As measured, RuZr (Pm-3m) has a volume of 17.16 Å³/atom (diffraction). With GGA-PBEsol, we obtain for B2 RuZr a cell volume per atom of 16.9 A^3/atom. With GGA-PBEsol, we obtain for RbHgBr3 (#221) a cell volume per atom of 33.7 A^3/atom. With LDA, we obtain for TaMoS4 (#8) (-1.5% (100) biaxial strain) a cell volume per atom of 16.7 A^3/atom. Experiment gives GaAs (F-43m) a volume of 22.59 Å³/atom (diffraction). With GFN1-xTB (tight binding), we obtain for SC16 gallium arsenide a cell volume per atom of 22.1 A^3/atom. Calculations on Ba2NbSnO6 (P4/mmm) (at 10 GPa) with SevenNet-l3i5 (machine-learned potential) yield a cell volume per atom of 13.8 A^3/atom. Calculations on InBNSb (P3m1) (+0.75% biaxial strain in the (11-20) plane) with GGA-PBE yield a cell volume per atom of 17.9 A^3/atom. As measured, Ge (Fd-3m) has a volume of 22.64 Å³/atom (298 K, diffraction). Calculations on diamond-cubic germanium with GGA-PBEsol yield a cell volume per atom of 22.8 A^3/atom. With GGA-PBEsol, we obtain for ordered Mg0.5Zn0.5O (#8) (at p = 4 GPa) a cell volume per atom of 11.5 A^3/atom.